Computed values

We ran hybrid DFT (HSE06) on Sr2CaPBi [P4/mmm] (at 6 GPa) and found that its theoretical min. direct gap is 0.525 eV.

When inverse spinel Mg2TiO4 [Imma] (-3% biaxial strain in the (010) plane) is calculated with DFT (PBEsol), the theoretical min. direct gap is 2.795 eV.

When Sc3InGa2N6 [Amm2] is calculated with hybrid DFT (HSE06), the theoretical min. direct gap is 2.038 eV.

As measured, BiSeI (Pnma) has a smallest direct gap of 1.39 eV (film, room-temperature photoluminescence peak). When BiSeI [P21/m] (-0.5% biaxial strain in the (100) plane) is calculated with LAK, the theoretical min. direct gap is 2.024 eV.

We ran DFT (LDA) on Ca4ZnO5 [I4] (+1.5% biaxial strain in the (001) plane, other dimensions held) and found that its theoretical min. direct gap is 2.985 eV.

We ran DFT (PBEsol) on Cs3SbBr6 [Fm-3m] and found that its theoretical min. direct gap is 2.768 eV.

When La2ScInO6 [C2/m] is calculated with PBEsol0, the theoretical min. direct gap is 6.543 eV.

We ran DFT (LDA) on SbS2 [C2/m] (-3% biaxial strain in the (001) plane) and found that its theoretical min. direct gap is 1.314 eV.

When In3GaSe4 [P3m1] is calculated with rev-vdW-DF2 (remark: doubtful: the gap is so narrow that the bands may be crossed or inverted), the theoretical min. direct gap is 0.133 eV.

When LiCu2SbS4 [I-42m] is calculated with SCAN0, the theoretical min. direct gap is 2.019 eV.

When ScIn2AlGaN5 [Cm] is calculated with hybrid DFT (HSE06), the theoretical min. direct gap is 2.454 eV.

We ran hybrid DFT (HSE06) on Cu4P3Te4 [P-1] and found that its theoretical min. direct gap is 1.365 eV.

In the lab, Ca3N2 (α, anti-bixbyite, Ia-3) shows a band gap of 1.55 eV. When Ca3N2 [P63/mmc] is calculated with DFT (PBEsol), the theoretical min. direct gap is 1.443 eV.

We ran hybrid DFT (HSE06) on a nanosheet of WMo2S6 and found that its theoretical min. direct gap is 2.127 eV and its harmonic mean of the directional hole effective masses is 0.471 m_0.

When Ag2CdSiSe2Te2 [C2] is calculated with DFT (LDA), the theoretical min. direct gap is 0.227 eV.

When Al2Br3I3 [P-6] (at 3 GPa) is calculated with DFT (LDA), the theoretical min. direct gap is 1.720 eV.

We ran r²SCAN+D3(BJ) on SnH3BrClF [Pnma] and found that its theoretical min. direct gap is 2.950 eV.

In experiments on Bi2S3 (Pnma), the smallest direct gap is 1.7 eV (electrodeposited film). When Bi2S3 [P31c] is calculated with hybrid DFT (HSE06), the theoretical min. direct gap is 1.723 eV.

We ran r²SCANh on MgCdSi2As4 [I-4] and found that its theoretical min. direct gap is 2.041 eV.

When BaSrBi4O12 [C2/m] (+0.8% biaxial strain in the (001) plane) is calculated with hybrid DFT (HSE06), the theoretical min. direct gap is 2.746 eV.

We ran r²SCAN+D3(BJ) on C12H16CdN2O8 [C2/m] and found that its theoretical min. direct gap is 3.813 eV.

We ran DFT (PBEsol) on CuAgTlAlS4 [I-4] (remark: doubtful: the gap is so narrow that the bands may be crossed or inverted) and found that its theoretical min. direct gap is 0.127 eV.

When C12H14Cl4N4O2Pt [P-1] (at 6 GPa) is calculated with HSE06+D3(BJ), the theoretical min. direct gap is 2.669 eV.

When YBr3 [P63/m] (on the lattice of CeBr3) is calculated with hybrid DFT (HSE06), the theoretical min. direct gap is 4.418 eV.

When C10H4Br2N4S4 [P21/c] (at 3 GPa) is calculated with HSE06+D3(BJ), the theoretical min. direct gap is 1.927 eV and the harmonic mean of the directional hole effective masses is 1.031 m_0.

When InB3N4 [Amm2] (+0.75% biaxial strain in the (010) plane) is calculated with hybrid DFT (HSE06), the theoretical min. direct gap is 2.212 eV, the harmonic mean of the directional hole effective masses is 0.754 m_0, the E_strained − E_unstrained is 1.711 meV/atom and the avg. in-plane stress (+ = tension) is 3.918 GPa.

When Sr3AsClBr2 [P4/mmm] (+1% biaxial strain in the (001) plane, other dimensions held) is calculated with LC-ωPBE, the theoretical min. direct gap is 7.128 eV.

When N2 (Pa-3) is measured, the optical gap is 8.5 eV (film, 6 K, VUV absorption). When N [P-1] (+1.5% uniaxial strain along [010], other dimensions held) is calculated with DFT (LDA), the theoretical min. direct gap is 6.726 eV.

We ran DFT (PBEsol) on La3YLu2O9 [P3m1] (+1.5% uniaxial strain along [0001]) and found that its theoretical min. direct gap is 3.824 eV.

We ran B3LYP on Zn6S5Te [R3] and found that its theoretical min. direct gap is 3.133 eV.

When Pb2ZrTiO6 [Fm-3m] is calculated with HSEsol, the theoretical min. direct gap is 3.474 eV.

When C7H6N4S [P-1] (at 1.5 GPa) is calculated with TASK, the theoretical min. direct gap is 2.327 eV.